When MnFeNi6 [P4/mmm] (-0.75% biaxial strain in the (110) plane) is calculated with DFT (PBEsol), the density of states within about 0.4 eV of the Fermi level is 0.903 states/eV per atom, the spin polarisation near the Fermi level is -18.50 %, the largest spin moment on one atom is 3.151 μB, the energy relative to the unstrained cell is 1.775 meV/atom and the mean in-plane stress, positive in tension is -3.272 GPa.
When CdHgBr4 [C2/m] (on the lattice of CdHgCl4) is calculated with GLLB-SC (remark: doubtful), the mean electron effective mass is 0.28 m_e.
When antifluorite Li2Se (+0.5% biaxial strain in the (110) plane) is calculated with DFT (PBE), the volume is 18.2 Å³/atom. As measured, unstrained Li2Se (Fm-3m) has a volume of 18.05 Å³/atom (diffraction).
When In2 Se4 Zn1 [#82] (-1% biaxial strain in the (001) plane) is calculated with HSE06+D3(BJ), the calculated smallest direct gap is 1.893 eV. Experiment gives unstrained In2 Se4 Zn1 (thiogallate, I-4) a smallest direct gap of 1.82 eV (300 K, optical).